{"compound": "PdRhTe3", "space_group": "Cmc21", "method": "DFT (r2SCAN)", "average interband dielectric loss factor ε″ over the 800–2500 nm band": 29}
{"compound": "triclinic TiK4O4", "space_group": "No. 2", "method": "hybrid DFT (HSE06)", "calculated E_g (direct) [eV]": 4.76, "calculated electronic band gap E_g with SOC included [eV]": 4.71}
{"compound": "orthorhombic Sn5Sc3", "space_group": "No. 70", "method": "DFT (r2SCAN)", "reflection dip wavelength λ_dip [nm]": 420, "dip reflectance [%]": 52}
{"compound": "tetragonal SmOI", "space_group": "No. 129", "method": "r2SCAN+rVV10", "closest Sm–O contact distance [Å]": 2.30, "closest Sm–I contact distance [Å]": 3.40}
{"compound": "orthorhombic C7H8BNO2", "space_group": "No. 19", "method": "r2SCAN+rVV10", "enthalpy of formation [eV per atom]": -0.34}
{"compound": "cubic Ni2W3N", "space_group": "No. 213", "method": "DFT (r2SCAN)", "plasma energy ħω_p [eV]": 1.58, "√⟨v_F²⟩ [×10⁵ m/s]": 1.83, "λ × ρ_0 [×10⁻¹⁶ Ω m²]": 37.9}
{"compound": "monoclinic Cr3La2Si4", "space_group": "No. 14", "method": "DFT (r2SCAN)", "total magnetic moment per atom [μ_B/atom]": 0.00}
{"compound": "triclinic OsSr2NaO6", "space_group": "No. 2", "method": "DFT (r2SCAN)", "total magnetic moment per atom [μ_B/atom]": 0.10}
{"compound": "Pd3AuSn2", "space_group": "P-3m1", "method": "DFT (r2SCAN)", "remark": "metallic, and in good metals electrons carry most of the heat", "B/G ratio": 6.61, "v_l [km/s]": 3.71, "shear sound velocity [km/s]": 1.32, "Debye sound velocity v_D [km/s]": 1.50, "Debye temperature [K]": 172, "theoretical minimum κ_L [W/m·K]": 0.53}
{"compound": "YRhSn", "space_group": "Pnma", "method": "DFT (r2SCAN)", "absorption cross section per unit volume of a small sphere in water from 400 to 700 nm [μm²/μm³]": 17, "absorption cross section per unit volume of a small sphere in water from 700 to 1350 nm [μm²/μm³]": 7.2}
{"compound": "Nb3Sb2S6", "space_group": "P63/mcm", "method": "DFT (r2SCAN)", "ε_2^inter(0.5 eV)": 2.0, "ε_2^inter(0.75 eV)": 5.8, "ε_2^inter(1 eV)": 6.3, "ε_2^inter(1.25 eV)": 9.2, "ε_2^inter(1.5 eV)": 9.5, "ε_2^inter(2 eV)": 12}
{"compound": "tetragonal Bi2In", "space_group": "No. 139", "method": "r2SCAN+rVV10", "optical reflectivity R at 450 nm [%]": 75, "optical reflectivity R at 550 nm [%]": 69, "optical reflectivity R at 633 nm [%]": 69, "optical reflectivity R at 650 nm [%]": 69}
{"compound": "monoclinic LaSi5", "space_group": "No. 12", "method": "DFT (r2SCAN)", "calculated band gap E_g [eV]": 0.00, "experiment": "band gap = 0 eV (a metal, no gap)"}
{"compound": "monoclinic C10H11Cl2NO2", "space_group": "No. 7", "method": "r2SCAN+rVV10", "conduction-band effective mass [m₀]": 17.00}
{"compound": "monoclinic ScLa2", "space_group": "No. 12", "method": "DFT (r2SCAN)", "enthalpy of formation [eV per atom]": 0.05}
{"compound": "orthorhombic Ra2Ge", "space_group": "No. 62", "method": "DFT (r2SCAN)", "average atomic basin volume of radium from Bader analysis [Å³]": 38.5, "average atomic basin volume of germanium from Bader analysis [Å³]": 52.4}
{"compound": "KSrLaCl6", "space_group": "P-31c", "method": "r2SCAN+rVV10 shifted to the HSE06 gap", "RI at 589 nm (polarization ⊥ c)": 1.64, "RI at 589 nm (along c)": 1.61}
{"compound": "trigonal ZrGaRbBr6", "space_group": "No. 163", "method": "r2SCAN+rVV10", "formation energy relative to the convex hull [meV/atom]": 70, "E_coh per atom [eV per atom]": 3.52, "ρ [g/cc]": 3.67}
{"compound": "YBiCu2O2S2", "space_group": "P4mm", "method": "DFT (r2SCAN)", "conduction-band effective mass [m₀]": 0.30}
{"compound": "Ta2CoAl3", "space_group": "R-3m", "method": "DFT (r2SCAN)", "calculated band gap E_g [eV]": 0.00}
{"compound": "monoclinic SnIr2Nb2Ge", "space_group": "No. 6", "method": "DFT (r2SCAN)", "enthalpy of formation [eV per atom]": -0.67}
{"compound": "monoclinic MnH2P4O12", "space_group": "No. 14", "method": "r2SCAN+U", "maximum sphere-projected spin moment [μB]": 4.28, "splitting between spin-up and spin-down bands averaged over the top 1 eV of filled states [eV]": 0.003, "mean spin splitting ⟨ΔE_s⟩ of the empty bands (lowest 1 eV) [eV]": 0.008, "energy difference E_non-AM − E_AM between the most stable non-altermagnetic and altermagnetic orders [meV per magnetic atom]": 0.0}
{"compound": "triclinic NbV5P6O24", "space_group": "No. 1", "method": "r2SCAN+U", "electron DOS mass m_de [m₀]": 19, "300 K effective density of conduction-band states N_C [cm⁻³]": 2e+21, "gap to the next-higher conduction band in the same spin channel [eV]": 0.01, "energy distance to the bottom of the conduction band of opposite spin [eV]": 0.03, "effective hole mass for density of states calculations [m₀]": 17, "N_V (300 K) [cm⁻³]": 1.8e+21}
{"compound": "Ca2Rh3P3", "space_group": "Pmmn", "method": "DFT (r2SCAN)", "plasma energy ħω_p [eV]": 2.90, "√⟨v_F²⟩ [×10⁵ m/s]": 4.34, "λ × ρ_0 [×10⁻¹⁶ Ω m²]": 26.6, "ħω_p,min [eV]": 2.69, "ω_p,max [eV]": 3.22, "ρλ along the most favorable axis [×10⁻¹⁶ Ω m²]": 22.9}
{"compound": "orthorhombic RhCaB4", "space_group": "No. 65", "method": "DFT (r2SCAN)", "average atomic basin volume of calcium from Bader analysis [Å³]": 10.8, "average atomic basin volume of rhodium from Bader analysis [Å³]": 14.6, "average atomic basin volume of boron from Bader analysis [Å³]": 8.8}
{"compound": "tetragonal Ir2Ni", "space_group": "No. 139", "method": "DFT (r2SCAN)", "density of states at the Fermi energy including spin-orbit interaction [per eV per atom]": 0.97, "cohesive energy E_c including the spin-orbit interaction [eV per atom]": 5.75}
{"compound": "rhombohedral Pd4HfSc3", "space_group": "No. 166", "method": "DFT (r2SCAN)", "plasma energy ħω_p [eV]": 5.01, "√⟨v_F²⟩ [×10⁵ m/s]": 5.35, "λ × ρ_0 [×10⁻¹⁶ Ω m²]": 11.2, "ħω_p,min [eV]": 4.70, "ω_p,max [eV]": 5.16, "ρλ along the most favorable axis [×10⁻¹⁶ Ω m²]": 10.7}
{"compound": "orthorhombic Au5CuLa6", "space_group": "No. 71", "method": "DFT (r2SCAN)", "calculated band gap E_g [eV]": 0.00}
{"compound": "Sr2ZrMoO6", "space_group": "P21/c", "method": "r2SCAN+U", "average atomic basin volume of strontium from Bader analysis [Å³]": 16.2, "average atomic basin volume of zirconium from Bader analysis [Å³]": 9.8, "average atomic basin volume of molybdenum from Bader analysis [Å³]": 10.4, "average atomic basin volume of oxygen from Bader analysis [Å³]": 13.6}
{"compound": "monoclinic NiCuTe4", "space_group": "No. 12", "method": "DFT (r2SCAN)", "density of states at the Fermi energy including spin-orbit interaction [per eV per atom]": 0.46}
{"compound": "monoclinic Ca10VO24P5F2", "space_group": "No. 6", "method": "DFT (r2SCAN)", "formation energy relative to the convex hull [meV/atom]": 2, "E_coh per atom [eV per atom]": 5.92, "ρ [g/cc]": 3.22}
{"compound": "tetragonal Np2BaCsO7", "space_group": "No. 123", "method": "DFT (r2SCAN)", "net μ_spin (SOC) [μB per formula unit]": 0.84}